According to MACE-MPA-0 (machine-learned potential), cubic Pt$_{3}$Zr (-0.75% (001) biaxial strain) has an average volume per atom of 16.5 Å3/atom. In the lab, unstrained Pt3Zr (Pm-3m) shows a volume of 15.88 Å³/atom (diffraction).
At the r²SCAN level, MgLiRbO$_{2}$ (C2/m) shows an E$_{f}$ of -2.10 eV atom⁻¹.
At the LDA level, Hg$_{6}$Se$_{5}$S (C2) shows an average volume per atom of 23.8 Å3/atom.
At the HSE06 level, Zn$_{3}$CaBa$_{2}$O$_{3}$S$_{3}$ (R3) ((0001) biaxial strain, ε$_{∥}$ = -4.5%, ε$_{⊥}$ = 0) shows a computed direct band gap of 4.187 eV.